compound  symmetry  system  expt.  functional  remark  result
TiPt2Al  P4/mmm  (110) surface, 8.0 Å film  -  HSE06  doubtful: it includes the strain energy of another functional's geometry  surface energy 1.8 J/m2
Ag9In2Ga  P4/mmm  neutral Ag vacancy (site 4 of 4), 24-atom cell  -  PBEsol  doubtful  density of states within about 0.4 eV of the Fermi level 0.338 states/eV per atom
trigonal ordered Rb₀.₅K₂.₅P  No. 156  (11-20) face, slab thickness = 8.5 Å  -  r²SCAN+D3(BJ)-ATM  -  ionization energy 2.1 eV
triclinic Y₆As₂SbBi₃  No. 2  -  -  r²SCAN+D3(BJ)  -  density of states within about 0.4 eV of the Fermi level 0.137 states/eV per atom
monoclinic Sc₃As₂Te  No. 12  -  -  r²SCAN  -  elastic Debye temperature 384.3 K
monoclinic In₃GaN₂As₂  No. 8  -  -  PBEsol  without LO-TO splitting  top optical phonon 531 cm-1
InAl3N2P2  P3m1  (11-20) surface, 8.8 Å film  -  PBEsol  -  computed band gap 0.5 eV
orthorhombic BeCdSe₂  No. 26  (010) face, slab thickness = 13.9 Å  -  r²SCAN+D3(BJ)  -  surface energy 0.6 J/m2
tetragonal LaCuAlSi₂  No. 119  -  -  r²SCAN  -  volume 18 Å³/atom
IrRhNi2  P4mm  Mn substituting for Ni (next to 4 Ir and 8 Ni), 1 in 16  -  PBEsol  -  density of states within about 0.4 eV of the Fermi level 1.491 states/eV per atom; spin polarisation near the Fermi level -6.44 %; net spin moment of the cell 5.763 μB; largest spin moment on one atom 2.603 μB
chalcopyrite CuGaSe2  I-42d  -  volume 21.76 Å³/atom (293 K, diffraction)  HSE06  -  volume 22 Å³/atom
TiNbO4  Pmma  neutral Nb vacancy, 24-atom cell, from the pure elements  -  HSE06  doubtful: it includes the strain energy of another functional's geometry  defect formation energy 4.8 eV